In experiments on ZnCu (Pm-3m), the volume is 12.77 Å³/atom (diffraction). At the DFT (r2SCAN) level, ZnCu in P-6m2, hexagonal shows a mean atomic volume of 12 Å^3/atom.

According to PET-MAD-S 1.6 (machine-learned potential), MgYAu2Cd2 in P-3m1 (+1.5% biaxial strain in the (0001) plane) has a minimum optical phonon frequency ω_min at the Γ point (imaginary modes negative) of 47.90 cm⁻¹.

According to DFT (r2SCAN), B3N2Sb in P-4m2, tetragonal has a density of 5.279 g cm⁻³, an average nearest-neighbor distance ⟨d_NN⟩ of 1.829 Å, a lattice parameter along the a axis of 2.706 Å, a c of 15.65 Å and a mean distance d_avg of the 4 nearest atoms from the N site of 1.608 Å.

At the r2SCAN-L level, CaHg2 in C2/m, monoclinic (remark: doubtful) shows a density of states within about 0.4 eV of the Fermi energy of 0.480 states/eV per atom.

According to rMS-RPBEl, zinc silicon nitride (ZnSiN2) in R-3m, rhombohedral (+1% [11-20] uniaxial strain, lateral dimensions fixed) has a strain energy of 1.320 meV atom⁻¹ and a stress along the uniaxial loading direction (positive for tension) of 4.608 GPa.

According to hybrid DFT (HSE06), Mg2BeZn3Te6 in P3m1 has a computed direct band gap of 2.465 eV.

As measured, Li3Sb (Fm-3m) has a volume of 17.75 Å³/atom (diffraction). At the DFT (r2SCAN) level, beta-lithium antimonide shows a mean atomic volume of 18 Å^3/atom.

At the hybrid DFT (HSE06) level, CaRh2Zn2B in P4/mmm shows a minimum optical phonon frequency ω_min at the Γ point (imaginary modes negative) of 114.7 cm⁻¹.

At the PBEsol0 level, S in P3221 shows a computed direct band gap of 4.180 eV.

At the r2SCAN+SOC level, TiAlSb in P4/nmm, tetragonal shows a density of states within about 0.2 eV of the Fermi energy of 0.737 states/eV per atom.

According to TASK, VB2F8 in C2/m has a net magnetization of 0.3 Bohr magnetons per atom.

According to hybrid DFT (HSE06), sodium tetrathiotantalate (Na3TaS4) in I-42m, tetragonal has an effective mass of electrons of 1.02 m₀.